Simulation summary

compound, space group, system, theory, theoretical electronic band gap [eV], expt.
Ta2W3Ni, R-3m, -, HSE06, 0.00, -
chalcopyrite ZnGeP2, I-42d, -, GW (G0W0@r2SCAN), 1.96, band gap 2.05 eV (experimental pseudodirect gap quoted from Landolt-Börnstein)
O₆SnSrTe, "P312, no. 149", -, B3LYP, 4.82, -
MoSe₃TeZr, "P3m1, no. 156", +1% (0001) biaxial strain, HSE06, 0.00, -
LaNi₂Si₂, "I4/mmm, no. 139", -, AM05+SOC, 0.00, -
Mg₅S₃Se₂, "Cm, no. 8", -, HSE06, 3.84, -
Hf₂MnRh, "P4/mmm, no. 123", -, r2SCAN-L, 0.00, -
AlCuHf₂O₆, "R3, no. 146", at p = 8 GPa, SOGGA, 1.71, -
AsGeRu₂Sr, "I4mm, no. 107", -, HISS, 0.00, -
Sr2PdTeO6, C2/m, -, mBJ, 2.40, -
ScAl4P5, I-4, on the lattice of ScAl4As5, B1WC, 2.68, -
BaO₈PdV₂, "P3̄, no. 147", -, PBEsol, 1.79, -